Simulation summary

Formula & Symmetry & Case & Theory & Remark & Result & expt. \\
\hline
(101̄0)-oriented Th₅Pb₄ surface & P6₃/mcm & - & the study of a molecule's splitting in DFT (r2SCAN, on a path from the gas that only a learned potential relaxed) & on (10−10) & kinetic barrier to dissociative adsorption of H₂ gas with the r2SCAN meta-GGA 0.00 eV & - \\
CuGaSe2, doped with 10^18.8 cm⁻³ Li, grown at 950 °C with anion share 1 and copper share 1 & - & - & VASP (PBEsol) & a lower limit & log₁₀ of the solute saturation concentration in cm⁻³ 21.50 & - \\
(0001)-oriented niobium disulfide surface & R3m & - & PBE & - & γ_surf 0.0 J/m^2 & - \\
titanium dioxide(B) & C2/m & (0 0 1) facet & band alignment in G0W0 (on r2SCAN's bands) & - & ionization energy (G0W0) 8.27 eV; G0W0 electron affinity of the most stable surface 3.70 eV & TiO2 (P42/mnm): ionisation energy = 7.36 eV (single crystal, (001) face, photoelectron spectroscopy); TiO2 (rutile, P42/mnm): electron affinity = 4 eV (single crystal, derived from Au barrier height, assuming effective mass 9 m0, Au Schottky barrier) \\
TlInCl6 & C2 & - & HSE06 & - & calculated minimum direct band gap 3.70 eV & - \\
three-coordinated O vacancy next to the Ti dopant in the polar phase of HfO₂ (Δμ(O) = −4.5 eV) & - & - & HSE06 & - & optical trap depth of the first electron 4.02 eV; E_bind 0.535 eV & - \\
Cs₂LiAlCl₆ & Fm3̄m & - & r2SCAN+rVV10 & - & enthalpy of formation -2.2 eV/atom & - \\
NbReO₆ & R3 & - & r2SCAN+rVV10 & - & mass density 5.99 g/cc; signed distance to the hull of all other phases (positive above) 15 meV/atom; E_coh per atom 6.18 eV/atom & - \\